Computed values

formula; space group; system; experiment; method; remark; volume per atom [Å^3/atom]
Mg2Sc2Ni; I4/mmm, #139; +1% biaxial strain in the (001) plane; -; DFT-PBEsol; -; 19.9
Ba2AuN; R3m, #160; -; -; DFT (LDA); -; 25.9
In3AlNSb3; Amm2, #38; -; -; DFT-r2SCAN; -; 28.1
Zr2Ag3; P4/nmm, #129; +1% biaxial strain in the (100) plane; -; DFT-r2SCAN; -; 19.4
RhCuTe4; P2/m, #10; at 2 GPa; -; DFT-r2SCAN; -; 24.4
Cd4SeSPo2; I-4; -; -; vdW-DF2; -; 36.1
trinickel silicide; Pm-3m, #221; +1% uniaxial strain along [110]; -; HSE03; -; 10.4
ordered CdSe0.5Te0.5; P-4m2, #115; -1.5% uniaxial strain along [001]; -; CHGNet 0.3.0 (machine-learned potential); -; 33.0
MgLaPt2Al2; P-3m1, #164; -; -; MACE-MPA-0 (machine-learned potential); -; 20.0
antiperovskite Lu3AlC; -; -; -; DFT-HSE06; -; 21.4
VPd2Au; P4/mmm; -1.5% uniaxial strain along [100]; -; TM; -; 14.8
Fr2AgScBr2Cl4; I4/mmm; -; -; DFT-PBEsol; -; 29.5
diiron arsenide; P4/nmm, #129; -; volume 13.10 Å³/atom (diffraction); N12; doubtful: it relaxed to a cell whose proportions differ from the given one's by over 8%; 11.8
CuAl2-type Ta2Ni; -; -3% biaxial strain in the (001) plane; unstrained Ta2Ni (I4/mcm): volume 15.69 Å³/atom (diffraction); PET-MAD-S 1.6 (machine-learned potential); -; 14.8
Mg3NCl2I; Pm; -; -; DFT-HSE06; -; 23.7
CdSb2; I4122, #98; -1.5% biaxial strain in the (110) plane; -; DFT (LDA); -; 29.5
ordered Mg0.25Cd0.75Se0.25Te0.75; R3m, #160; -; -; r2SCAN+D4; -; 32.6
ordered Zr0.5Ti0.5Se2; P2/m, #10; -; volume 23.13 Å³/atom (diffraction); r2SCAN+rVV10; -; 23.8
Li3SbSe4; P-43m, #215; -; -; DFT-HSE06; -; 32.5
Nb5Zn; Cmmm, #65; -; -; HSE03; -; 17.3
Ta4Mn; I4/m, #87; -; -; BEEF-vdW; -; 16.8
Sc4Au4Cu3Ag; I4mm, #107; -; -; HISS; -; 17.2
WRu2Ga; Fm-3m, #225; -; -; DFT-PBEsol; -; 14.0
Mg6NPAs2; Fm-3m; -; -; GAM; -; 18.5